{"compound": "Sb2SnTe4", "space_group": "R-3m", "system": "isolated sheet, 1-layer", "method": "HSEsol", "ionization potential (IP) [eV]": 5.1}
{"compound": "HfTe4Ti", "space_group": "P-3m1", "system": "Ta(Hf), 1 of 4 replaced", "method": "optB86b-vdW", "D(E) averaged from about 0.4 eV below to about 0.4 eV above E_F [states/eV per atom]": 0.434}
{"compound": "NbScSi4", "space_group": "Amm2", "system": "(010) face, t_film = 5.5 Å", "method": "GGA-PBE", "D(E) averaged from about 0.2 eV below to about 0.2 eV above E_F [states/eV per atom]": 0.827}
{"compound": "FeB4", "space_group": "Pnnm", "system": "(010) surface, 7.9 Å film", "method": "PET-OMat-S (machine-learned potential)", "surface energy γ [J m-2]": 3.8}
{"compound": "GaNi3", "system": "slab cut parallel to the (111) plane, ~8 Å thick, outermost Ga replaced by Si", "method": "GGA-PBEsol", "E_vac − E_F [eV]": 5.0}
{"compound": "C2Nb4PS", "space_group": "P-6m2", "system": "V(C)^{0}, in-plane strain: +2.4% biaxial, plane: (0001), cell size: 32 atoms, μ_i = μ_i(pure element)", "method": "GGA-PBEsol", "remark": "doubtful: it includes the strain energy of another functional's geometry", "formation enthalpy [eV]": 1.6}
{"compound": "hexagonal O3TiZn", "system": "(11-20) face, t_film = 10.1 Å", "method": "GGA-PBE", "electron affinity (EA) [eV]": 4.4}
{"compound": "Cu2SnS3", "space_group": "Cc", "system": "(010) surface, 11.4 Å film", "method": "DFT-LDA", "ionization potential (IP) [eV]": 5.1, "measured": "Cu2SnS3 (Cc): ionisation energy 5.18 eV (powder, photoemission yield spectroscopy)"}
{"compound": "BiSbTe3", "system": "isolated sheet", "method": "GGA-PBE", "calculated largest energy gap near the Fermi level [eV]": 0.775, "calculated energy gap between occupied and unoccupied states [eV]": 0.775}
{"compound": "Cd6SSeTe4", "space_group": "P3", "method": "r2SCAN meta-GGA", "density ρ [g/cm3]": 5.538, "average nearest-neighbor distance ⟨d_NN⟩ [Å]": 2.688, "lattice constant a [Å]": 7.799, "c lattice constant [Å]": 7.376, "average distance d_avg from Se to the 4 nearest atoms [Å]": 2.694, "average distance d_avg from S to the 4 nearest atoms [Å]": 2.585}
{"compound": "CaHfO2F2", "space_group": "R3m", "system": "(11-20) surface, 3.7 Å film", "method": "DFT-LDA", "surface energy γ [J m-2]": 0.8}
{"compound": "InTe", "space_group": "R3m", "method": "SevenNet-0+D3(BJ) (machine-learned potential)", "atomic volume [Å3/atom]": 35, "measured": "InTe (Fm-3m): volume 29.22 Å³/atom (diffraction)"}
{"compound": "wurtzite AlSb", "system": "(10-10) face, t_film = 11.3 Å", "method": "HSE06@PBE", "ionization potential (IP) [eV]": 5.1, "measured": "AlSb (phase not stated): ionisation energy 5.22 eV (photothreshold)"}
{"compound": "BiSc3SeTe5", "space_group": "Cm", "system": "isolated sheet, 1-layer", "method": "DFT-LDA", "remark": "doubtful", "electron affinity (EA) [eV]": 4.5}
{"compound": "BiSbSe3", "space_group": "R3m", "system": "isolated sheet, 1-layer", "method": "PBE+D3(BJ)", "E_form [eV per atom]": -0.3}
{"compound": "MgCdF4", "space_group": "P4/mmm", "method": "HSE06@PBE", "calculated energy gap [eV]": 6.0}
{"compound": "CO3Sr", "space_group": "Pnma", "method": "PBE0@PBE", "calculated energy gap [eV]": 7.2}
{"compound": "FeB-type HfSi", "system": "(100) face, t_film = 6.8 Å", "method": "GGA-PBE", "D(E) averaged from about 0.2 eV below to about 0.2 eV above E_F [states/eV per atom]": 0.434}
{"compound": "AlGeSi2Ti2", "space_group": "C2", "method": "r2SCAN meta-GGA", "atomic volume [Å3/atom]": 15}
{"compound": "MoS2TaTe2", "space_group": "P-6m2", "method": "GGA-PBE", "D(E) averaged from about 0.4 eV below to about 0.4 eV above E_F [states/eV per atom]": 0.529}
{"compound": "Pb4STe3", "space_group": "Pm-3m", "method": "SevenNet-l3i5 (machine-learned potential)", "ω_max(Γ) of the simulation cell [cm⁻¹]": 77.49}
{"compound": "C4Nb3Ru2Ta3", "space_group": "P-3m1", "method": "GGA-PBE", "D(E) averaged from about 0.4 eV below to about 0.4 eV above E_F [states/eV per atom]": 0.554}
{"compound": "AsTi", "space_group": "P6_3/mmc", "method": "GGA-PBE", "atomic volume [Å3/atom]": 17}
{"compound": "AlBi3Ga2", "space_group": "I-4m2", "method": "GGA-PBEsol", "bulk modulus K [GPa]": 43}